DFT results

When beta-beryllia ((001) in-plane biaxial strain of -2%) is calculated with PET-OMat-S (machine-learned potential), the volume is 7.1 Å³ per atom. In experiments on unstrained BeO (P42/mnm), the volume is 6.97 Å³/atom (diffraction).
We ran PET-MAD-S 1.6 (machine-learned potential) on HfZrNbN3 (I4mm) (+2% biaxial strain in the (001) plane) and found that its volume is 12.0 Å³ per atom.
We ran PET-OMat-S (machine-learned potential) on cubic cadmium(II) sulfide (F-43m, cubic) ((001) in-plane biaxial strain of -3%) and found that its volume is 25.6 Å³ per atom. Measurements on unstrained CdS (F-43m) find a volume of 24.81 Å³/atom (diffraction).
We ran RPBE on TiIr2Al (P4/mmm, tetragonal) and found that its volume is 14.8 Å³ per atom.
We ran SevenNet-0+D3(BJ) (machine-learned potential) on hexagonal BaTiO3 (P63/mmc) (-2% uniaxial strain along [0001]) and found that its volume is 13.2 Å³ per atom. As measured, unstrained BaTiO3 (P63/mmc) has a volume of 13.21 Å³/atom (296 K, diffraction).
We ran revTPSS on lithium metaborate (P21/c, monoclinic) (under uniaxial strain of -1.5% in the [001] direction) and found that its volume is 9.1 Å³ per atom. Measurements on unstrained LiBO2 (P21/c) find a volume of 9.26 Å³/atom (diffraction).
We ran r2SCAN on ZrWN (Cm, monoclinic) and found that its volume is 13.8 Å³ per atom.
When VFeN2 (P-4m2, tetragonal) (under uniaxial strain of -2% in the [100] direction) is calculated with MACE-MPA-0 (machine-learned potential), the volume is 9.8 Å³ per atom.
When delta′-NbN (P63/mmc) is calculated with r2SCAN, the volume is 10.6 Å³ per atom. Measurements on NbN (P63/mmc) find a volume of 10.55 Å³/atom (diffraction).
We ran MACE-MPA-0 (machine-learned potential) on NaYIr5Ag5 (Cmm2) (at 3 GPa) and found that its volume is 18.7 Å³ per atom.
When SrAlSi (P-6m2, hexagonal) is calculated with PET-OMat-S (machine-learned potential), the volume is 24.9 Å³ per atom.
We ran PET-OMAD-S (machine-learned potential) on AlCu (R-3m) (+1% uniaxial strain along [0001]) and found that its volume is 13.4 Å³ per atom. Experimentally, unstrained AlCu (C2/m) has a volume of 14.03 Å³/atom (diffraction).
When CaIn (Pm-3m, cubic) (under uniaxial strain of -2% in the [111] direction) is calculated with r2SCAN, the volume is 28.0 Å³ per atom.
When ordered Cd0.5Zn0.5Te (Pmn21, orthorhombic) is calculated with PET-OMAD-S (machine-learned potential), the volume is 31.0 Å³ per atom.
When ordered Si0.5Ge0.5 (R-3m, rhombohedral) (under uniaxial strain of +1.5% in the [0001] direction) is calculated with PET-OMAD-S (machine-learned potential), the volume is 21.4 Å³ per atom.
We ran rVV10 on SnTiS2Se2 (P3m1, trigonal) ((0001) in-plane biaxial strain of +0.5%) and found that its volume is 23.5 Å³ per atom.
When Ge2SiC (P-4m2) (+2% biaxial strain in the (001) plane) is calculated with PET-MAD-S 1.6 (machine-learned potential), the volume is 16.8 Å³ per atom.
We ran PBE on Li2ZnNbO4 (P-6m2, hexagonal) and found that its volume is 11.3 Å³ per atom.
We ran rigid-ion Morse (force field) on BaCaTi2O6 (P4/mmm, tetragonal) ((110) in-plane biaxial strain of +4.5%) and found that its volume is 12.9 Å³ per atom.
We ran PBEsol on PbSiAs2 (P3m1) and found that its volume is 26.7 Å³ per atom.
When ordered Ge0.5Si0.5O2 (C2, monoclinic) is calculated with LDA, the volume is 14.3 Å³ per atom.
When BiAlSe2Te (R3m, rhombohedral) is calculated with PBE+D3(BJ), the volume is 26.3 Å³ per atom.
We ran PBEsol on MoWCrN3 (P3m1) and found that its volume is 9.4 Å³ per atom.
When W3Ni2 (P4/mmm, tetragonal) is calculated with PBE, the volume is 14.0 Å³ per atom.